Computed values

Formula & Symmetry & Case & expt. & Method & Remark & Result \\
\hline
Pb2MnS3 (lead manganese sulfide) & C2/m, monoclinic & (100)-plane biaxial strain: +1.6%, cell clamped out of plane & - & DFT (PBEsol) & - & largest spin moment on one atom 4.211 μB; energy relative to the unstrained cell 5.174 meV/atom; mean in-plane stress, positive in tension 2.269 GPa \\
FeGe2V2O8 & P21/c, monoclinic & - & - & PBE+U & - & largest spin moment on one atom 3.730 μB \\
V3Co2Ni2C7 (vanadium cobalt nickel carbide) & Cmcm, orthorhombic & - & - & DFT (PBE) & - & largest spin moment on one atom 0.000 μB \\
ilmenite TiFeO3 & R-3 & - & ordered moment 4 μB (ilmenite, for Fe) & PBE+U & - & largest spin moment on one atom 3.740 μB \\
rutile NiF2 & P42/mnm & +1.6% uniaxial strain along [110], other dimensions held & unstrained NiF2 (rutile, P42/mnm): ordered moment 2 μB (for Ni) & DFT (PBEsol) & - & largest spin moment on one atom 1.619 μB; energy relative to the unstrained cell 1.400 meV/atom; uniaxial stress, positive in tension 3.475 GPa \\
Ba4Mg3Fe2As6 (barium magnesium iron arsenide) & Cmcm, orthorhombic & - & - & DFT (PBE) & - & largest spin moment on one atom 2.730 μB \\
BaFe2HfO6 (barium iron hafnium oxide) & R-3c, rhombohedral & - & - & r2SCAN meta-GGA & - & largest spin moment on one atom 4.070 μB \\
Na2Ni4Zn2O7 (sodium nickel zinc oxide) & P42nm, tetragonal & - & - & PBE+U & - & largest spin moment on one atom 1.750 μB \\
Na5Mn2Ni5O12 (sodium manganese nickel oxide) & C2, monoclinic & - & - & r2SCAN meta-GGA & - & largest spin moment on one atom 3.020 μB \\
MnCoSi2O6 & C2/c, monoclinic & - & - & r2SCAN meta-GGA & - & largest spin moment on one atom 4.570 μB \\
nickel (Ni) & I4/mmm, tetragonal & - & Ni (Fm-3m): ordered moment 0.6 μB (for Ni, reduced to saturation at 0 K) & DFT (PBE) & - & largest spin moment on one atom 0.132 μB \\
CrRuB & Pmma & - & - & DFT (PBE) & - & largest spin moment on one atom 1.350 μB \\
Cs3Ni2F7 & I4/mmm & - & - & PBE+U & - & largest spin moment on one atom 1.830 μB \\
CrPS4 & C2/m & spins ferromagnetic & CrPS4 (C2/m): ordered moment 2.8 μB (for Cr, 3 K, neutron powder diffraction) & HSE06 hybrid DFT & - & largest spin moment on one atom 2.817 μB \\
Sr2GeMnO6 & P-3m1, trigonal & external pressure of 1.5 GPa & - & DFT (PBEsol) & not the ground state & largest spin moment on one atom 2.363 μB \\
α-VSO5 & - & ferromagnetic order & - & BLYP & - & largest spin moment on one atom 0.673 μB \\
BaVSe3 (barium vanadium selenide) & P63/mmc, hexagonal & ferromagnetic order & - & HSE06 hybrid DFT & - & largest spin moment on one atom 1.856 μB \\
triclinic CuWO4 & P-1 & - & ordered moment 0.67 μB (for Cu) & HSE06 hybrid DFT & - & largest spin moment on one atom 0.766 μB \\
Gd2Ga3Al7 intermetallic & P6322, hexagonal & - & - & PBE+U & - & largest spin moment on one atom 6.960 μB \\
CaCoNbO5 (calcium cobalt niobium oxide) & C2/c, monoclinic & - & - & PBE+U & - & largest spin moment on one atom 3.000 μB \\
gadolinium oxybromide (GdOBr) & P4/nmm, tetragonal & (001) plane strained biaxially by -2% & - & TPSS & - & largest spin moment on one atom 6.695 μB \\
CaMn2SbBi & P3m1, trigonal & - & - & DFT (PBEsol) & - & largest spin moment on one atom 3.773 μB \\
magnesium ferrite (MgFe2O4) & I41/amd, tetragonal & uniaxial strain ε = -2.4% along [100] & MgFe2O4 (spinel, Fd-3m): ordered moment 2.48 μB (for Fe, Fe3+ on octahedral B site, 14 mol% Mg on A sites, neutron diffraction) & SCAN & - & largest spin moment on one atom 4.098 μB \\
Mg3CoCr8O16 (magnesium cobalt chromium oxide) & Cm, monoclinic & - & - & PBE+U & - & largest spin moment on one atom 2.940 μB \\